First-principles data

VTi2HfO8 in C222, orthorhombic, (100) biaxial strain, ε = -0.8% / PBEsol / net magnetic moment: 0.08 μB/atom
ordered Sn0.2Ge0.8S0.6Te0.4 in R3m, rhombohedral, (0001) biaxial strain, ε = +1.6% / LDA / volume: 23.1 Å³/atom
gupeiite (triiron silicide), ε_[111] = -3%, uniaxial / PBEsol / volume: 10.4 Å³/atom; vs expt.: unstrained Fe3Si (Fm-3m): volume 11.34 Å³/atom (diffraction)
ZrPt5Co2 in I4/mmm, no spin / PBEsol / density of states within about 0.4 eV of the Fermi level: 1.484 states/eV per atom / energy relative to the ferromagnetic start: 343.1 meV per Co atom
Y2FeNiGe4 in Amm2 / vdW-DF2 / formation energy: -0.42 eV/atom
TiAg2N2 in P-3m1, trigonal / HISS / calculated band gap: 0.00 eV
ordered In0.5Al0.5P0.25As0.75 in Cmmm, orthorhombic / HSE06 (remark: doubtful: it includes the strain energy of another functional's geometry) / formation energy: -0.11 eV/atom
PtMo2ReSe8 in P2/m, monoclinic / LDA / calculated band gap: 0.00 eV